First-principles data

Hf2NiAl3 (space group R-3m, no. 166) | DFT (r2SCAN) | B0 141 GPa
CaC2-II (space group C2/c, no. 15) | DFT-PBEsol | B0 55 GPa; vs measured: CaC2 (CaC2-I, tetragonal, I4/mmm): bulk modulus 62 GPa (powder, in situ high-pressure XRD)
ZrSb (space group P213) | DFT-PBEsol | B0 116 GPa
YSc2AlN4 (space group Pmmm) | PET-OMat-S (machine-learned potential) | B0 190 GPa